First-principles data

At the PET-OMAD-S (machine-learned potential) level, tetragonal barium titanate (space group P4mm, No. 99) (external pressure of 8 GPa) shows a V/N of 12.0 A^3/atom. In experiments on BaTiO3 (P4mm) at ambient pressure, the volume is 12.81 Å³/atom (298 K, diffraction).

According to PBE+D3(BJ), SnGe2SiO8 (space group Imm2, No. 44) has a me* of 0.25 m_e.